B3LYP predicts that rock salt MgS (Fm$\bar{3}$m, #225) has a compression modulus of 75 GPa. In experiments on it, the bulk modulus is 78.9 GPa.
r²SCAN+U gives GdFeO3 (Pnma) a volume of 11.5 Å³ per atom. Measurements on GdFeO3 (Pnma) find a volume of 11.50 Å³/atom (diffraction).
optB86b-vdW predicts that NbI5 (P-1) has a calculated direct band gap of 0.75 eV.
HSE06+D3 predicts that alpha-SrTa$_2$O$_6$ has a calculated direct band gap of 4.95 eV. Measurements on it find a band gap of 4.4 eV (orthorhombic).
DFT (PBE) gives Mn3B4 (Immm) a volume of 8.0 Å³ per atom. As measured, Mn3B4 (Immm) has a volume of 8.24 Å³/atom (diffraction).
PBE+D3 predicts that orthorhombic Cs$_2$MgSn$_3$Se$_8$ (P2$_1$2$_1$2$_1$, #19) has a volume of 32.9 Å³ per atom. When it is measured, the volume is 33.29 Å³/atom (293 K, diffraction).
revPBE+D3 predicts that Zr2SnC MAX phase (P63/mmc) has a C$_{33}$ of 255 GPa, a C$_{44}$ of 107 GPa and a C$_{66}$ of 91.5 GPa.
r²SCAN0 gives monoclinic KLuW$_2$O$_8$ a NAC-corrected ω$_{max}$ at Γ of 989 cm-1.
r²SCAN+D4 gives tetragonal YNi$_2$B$_2$C (I4/mmm, #139) a compression modulus of 199 GPa. In experiments on it, the bulk modulus is 200 GPa (298 K, compression under pressure).
revTPSS gives rhombohedral K$_3$B$_6$O$_{10}$Cl (R3m, #160) a formation energy from the elements of -2.37 eV/atom.
BLYP predicts that CrAs (Pnma) has a m$_{spin}$(Cr) of 2.52 Bohr magnetons and a m$_{spin}$(As) of 0.00 Bohr magnetons. In experiments on it, the ordered moment is 1.7 μB (MnP type, for Cr, double-helical magnetic order).
r²SCAN+rVV10 with independent particles and G0W0's gap, where absorption reaches 1 per μm predicts that BiSbTeSe2 (R3m) (on the r2SCAN+rVV10 structure) has a calculated optical bandgap (E$_g$^opt) of 0.93 eV. Experimentally, BiSbTeSe2 (tetradymite solid solution, R-3m) has a band gap of 0.3 eV (77 K, scanning tunneling spectroscopy).
revPBE+D3 predicts that FeGe2 (I4/mcm) has a formation energy from the elements of -0.21 eV/atom.
r²SCAN+rVV10 gives delafossite CuGaO$_2$ (R$\bar{3}$m, #166) a formation energy from the elements of -1.55 eV/atom.
r²SCAN0 gives monoclinic Ba$_2$ZnSi$_2$O$_7$ (C2/c, #15) a volume of 14.7 Å³ per atom. In experiments on Ba2ZnSi2O7 (C2/c), the volume is 14.81 Å³/atom (293 K, diffraction).
AM05 gives ScOs2 (P63/mmc) a magnetization M of 0.00 μB/atom.